In the lab, In2Se3 (SOL-A) shows a formation enthalpy of -78 kcal/mol, or -0.676 eV/atom (298 K). Within r²SCAN+rVV10, monoclinic In₂Se₃ (Cm) (NSP calculation) is found to have a formation energy of -0.64 eV/atom. monoclinic BiICl₄ (C2/c) was studied in r²SCAN+D4, where its formation energy equals -0.84 eV/atom. Measurements on ZrO2 (monoclinic, P21/c) find a formation enthalpy of -258.5 kcal/mol, or -3.737 eV/atom (298 K). rutile-type ZrO₂ was studied in r2SCAN, where its formation energy equals -3.69 eV/atom. Within r2SCAN, orthorhombic CsLi₃I₄ (Cmcm) is found to have a formation energy of -1.44 eV/atom. TiTa3Pt8 (Amm2) was studied in r2SCAN, where its formation energy equals -0.86 eV/atom. cubic SrPd (Fm-3m) (NSP calculation) was studied in r2SCAN, where its formation energy equals -0.42 eV/atom. Measurements on GeTe (R3m) find a formation enthalpy of -0.257 eV per atom (at 298 K). cubic GeTe (P2₁3) was studied in r2SCAN, where its formation energy equals -0.01 eV/atom. monoclinic Rb₂LiY₄CuTa₈O₂₈ (C2) was studied in HSE06, where its formation energy equals -2.99 eV/atom. Within r2SCAN, tetragonal Hf₂ZrTi₂Os₅Ir₅Al₅ (P4mm) is found to have a formation energy of -0.84 eV/atom. Within r²SCANh, tetragonal AlNb₈B₇O₃₂ (I-42m) is found to have a formation energy of -2.83 eV/atom. Within r2SCAN, Ni21B6Sb2 (Fm-3m) is found to have a formation energy of -0.24 eV/atom. In experiments on MgFe2O4 (Fd-3m), the formation enthalpy is -1427.7 kJ/mol (298 K). rhombohedral MgFe₂O₄ (R-3m) was studied in r²SCAN+U+rVV10, where its formation energy equals -1.99 eV/atom. Within r2SCAN, rhombohedral SnGeF₆ (R-3) (NSP calculation) is found to have a formation energy of -2.45 eV/atom. As measured, CdSe (P63mc) has a formation enthalpy of -34.6 kcal/mol (wurtzite, 298 K). cadmoselite (CdSe) was studied in HSE06+D3, where its formation energy equals -0.69 eV/atom. tetragonal HgSc₂HfS₆ (I4₁/amd) was studied in r2SCAN, where its formation energy equals -1.67 eV/atom. Within HSEsol, trigonal Mg₆PdHf₅Br₃₆ (P321) is found to have a formation energy of -1.48 eV/atom. monoclinic Ti₅O₆ (Cc) was studied in r²SCAN+U, where its formation energy equals -2.82 eV/atom. orthorhombic LiCd₂InSe₂S₂ (Pmc2₁) was studied in r²SCAN+rVV10, where its formation energy equals -0.90 eV/atom. monoclinic ErScNi (Pm) was studied in BEEF-vdW, where its formation energy equals -0.34 eV/atom. Within r2SCAN, rhombohedral Zr₅C₃S₂ (R-3m) is found to have a formation energy of -1.45 eV/atom. orthorhombic KMgZrF₇ (Cmcm) was studied in r2SCAN, where its formation energy equals -3.84 eV/atom. Within HSE06, orthorhombic TlSr₂AlO₅ (Ima2) is found to have a formation energy of -2.29 eV/atom. Within r2SCAN, Ti2TaC2Bi (P63/mmc) is found to have a formation energy of -0.68 eV/atom. Al3BC (P63/mmc) was studied in r²SCANh, where its formation energy equals -0.20 eV/atom.